First-principles data

PET-MAD-S 1.6 (machine-learned potential) run on TiTaC2 (R3m) finished: cell volume per atom = 14 Å³/atom
PBE0@PBE run on SnS2, sheet, biaxial in-plane strain ε = +3% finished: calculated VBM–CBM gap = 3.2 eV
DFT-r2SCAN run on SbB3N4 (Pmm2) finished: DOS within ~0.2 eV of E_F = 0.205 states/eV per atom
PET-MAD-S 1.6 (machine-learned potential) run on GeC, sheet finished: lowest zone-center optical phonon frequency (negative if imaginary) = 267.5 cm-1
DFT-PBE run on Mg2ScNi (P6_3cm) finished: lattice constant a = 7.914 Å, unit-cell parameter c = 8.230 Å
HSE06@PBE run on NaGaO2 (P6_3/mmc) finished: calculated smallest direct gap = 2.834 eV
DFT-PBE run on PtPdSi4 (R-3m), [1-100], [0001] shear strain component = +1.5% (remark: doubtful) finished: E(ε) − E(0) = -0.169 meV per atom
PET-OMAD-S+D3(BJ) (machine-learned potential) run on ordered WS1.5Se0.5 (Pmm2), uniaxially strained by +2% along [001], zero transverse strain finished: lowest zone-center optical phonon frequency (negative if imaginary) = 29.92 cm-1
GLLB-SC run on CaMg2Sb2 (P-3m1), uniaxially strained by +2.4% along [1-100], zero transverse strain (remark: doubtful: the result may have an error that comes from the set-up or the analysis) finished: electron effective mass = 0.32 m0
GW (G₀W₀@PBEsol) run on tetragonal LaOCl (P4/nmm), under biaxial strain of +4.5% in the (100) plane finished: calculated VBM–CBM gap = 7.2 eV
r2SCAN+rVV10 run on HfZrNb2N4 (Pmm2), +2% biaxial strain parallel to (001), zero out-of-plane strain finished: DOS within ~0.2 eV of E_F = 0.431 states/eV per atom
PET-OMat-S (machine-learned potential) run on ordered AlSe0.5S0.5, sheet, biaxial in-plane strain ε = +1% (remark: without LO-TO splitting) finished: highest Γ-point phonon frequency = 451 cm-1
DFT-PBEsol run on Zr3CN2 (P-3m1), +2.25% uniaxial strain along [1-100] finished: lattice constant a = 3.303 Å, unit-cell parameter c = 7.892 Å, theoretical density = 7.081 g/cc, mean nearest-neighbour (NN) spacing = 2.284 Å, shortest Zr nearest-neighbour distance = 2.273 Å, longest Zr–neighbour distance in the first coordination sphere = 2.358 Å
optB88-vdW run on FeCoSi4 (R-3m), at 5 GPa finished: DOS within ~0.2 eV of E_F = 0.585 states/eV per atom
DFT (LDA) run on Li2SrTa2O7 (I4/mmm), under biaxial strain of +2.4% in the (001) plane finished: cell volume per atom = 12 Å³/atom; vs observed: unstrained Li2SrTa2O7 (I4/mmm): volume 11.83 Å³/atom (diffraction)
DFT-PBE run on Nb2VN3 (Cm), +3% strain applied along the [001] axis finished: lattice constant a = 7.503 Å, lattice parameter b = 2.885 Å, unit-cell parameter c = 5.916 Å, theoretical density = 7.420 g/cc, mean nearest-neighbour (NN) spacing = 2.163 Å, shortest V nearest-neighbour distance = 2.152 Å